formula	symmetry	system	theory	remark	result	experiment
MgYPt2Si2	P-3m1	-	PET-OMat-S (machine-learned potential)	-	mean atomic volume 18 Å3/atom	-
hexagonal WSi2	P6222	-	HSE06	-	calculated lowest direct band-gap energy E_dir 1.168 eV	-
Cd₂HgZnSe₃S	No. 25	(001) in-plane biaxial strain of +2.4%	SCAN+rVV10	-	elastic strain energy 4.234 meV atom⁻¹; average in-plane stress (tensile positive) 1.076 GPa	-
RbHgGaF₆	No. 149	-	SCAN	doubtful: it includes the strain energy of another functional's geometry	ΔHf -2.5 eV per atom	-
ScLaPt₂Al₂	No. 164	pressure: 4 GPa	BLYP	-	mean atomic volume 21 Å3/atom	-
La₂Rh₄Zn₅In	No. 65	-	PET-OMat-S (machine-learned potential)	-	bulk modulus B0 98 GPa	-
MgYCuZn	No. 216	lattice fixed to that of MgScCuZn	HSE06	without LO-TO splitting	maximum zone-center phonon frequency (no LO-TO splitting) 266 1/cm	-
BaPtInSn₂	No. 44	-	PET-OMAD-S (machine-learned potential)	-	mean atomic volume 26 Å3/atom	-
BeHg₃S₄	No. 121	(001) in-plane biaxial strain of -0.5%	HISS	-	calculated lowest direct band-gap energy E_dir 1.863 eV; elastic strain energy 0.272 meV atom⁻¹; average in-plane stress (tensile positive) -0.397 GPa	-
YCuTl₅	No. 123	-	HSEsol	-	density of states within about 0.2 eV of the Fermi energy 0.398 states/eV per atom	-
Ge₃S₄Te₂	No. 156	lattice fixed to that of Sn₃S₄Te₂	vdW-DF3-opt2	-	calculated bandgap 0.0 eV	-
Rh₆ZnAgGa₄	No. 139	-	PBEsol	-	longitudinal wave velocity of the polycrystalline aggregate 5.362 km s⁻¹; transverse sound velocity vt of the polycrystalline aggregate 2.750 km s⁻¹; Debye temperature from elastic constants 383.5 K	-
LiTiRhSn	No. 216	-	r2SCAN	doubtful	hole conductivity effective mass (directional harmonic mean) 0.921 m0	-
MgScCo₂Ni₂	No. 44	-	LDA	-	net spin moment 0.4 μ_B/atom	-
ZnNiP	I4/mmm	-	r2SCAN	-	ΔHf -0.3 eV per atom	-
BaZrAs₂	No. 194	-	HSE06	-	density of states within about 0.2 eV of the Fermi energy 0.124 states/eV per atom; Voigt–Reuss–Hill shear modulus 41.02 GPa; VRH Young's modulus 102.3 GPa; second-order elastic constant C11 106.3 GPa; second-order elastic constant C12 41.55 GPa; second-order elastic constant C13 45.81 GPa	-
LaV₂CoIr	No. 63	lattice fixed to that of LaTi₂CoIr	BEEF-vdW	-	density of states within about 0.2 eV of the Fermi energy 0.869 states/eV per atom	-
TiIrRhIn	No. 119	(001) in-plane biaxial strain of -1%	HSE06	without LO-TO splitting	maximum zone-center phonon frequency (no LO-TO splitting) 256 1/cm	-
anatase TiO₂	No. 141	under uniaxial strain of +0.5% in the [110] direction	LDA	-	calculated lowest direct band-gap energy E_dir 2.336 eV	unstrained TiO2 (anatase, I41/amd): smallest direct gap = 3.5 eV
Fe₃Ge	No. 225	+2.4% strain along the [111] axis, no transverse cell relaxation	optB88-vdW	-	density of states within about 0.2 eV of the Fermi energy 0.842 states/eV per atom; Fermi velocity averaged over the Fermi surface 2.699 10⁵ m/s; spin polarisation in the vicinity of the Fermi level -21.93 %; maximum site-projected spin moment 2.535 Bohr magnetons; elastic strain energy 6.834 meV atom⁻¹; axial stress under uniaxial loading (tensile positive) 7.420 GPa	unstrained Fe3Ge (Pm-3m): ordered moment = 2.2 μB (for Fe, magnetization and Mossbauer spectroscopy)
CaSe	No. 194	-	PBEsol	-	Γ-point frequency of the computational cell's topmost phonon branch 238.7 1/cm	-
Sc₃S₂	No. 166	+6.75% shear, axes [112̄0] and [0001]	r2SCAN	-	min. optical phonon freq. at Γ (imag. as negative) 111.2 1/cm	-
Zr2Rh2AsP	P-4m2	-	LDA	-	calculated lowest direct band-gap energy E_dir 1.415 eV	-
Y₂SnTe₄	No. 12	-	HSE06	-	ΔHf -1.3 eV per atom	-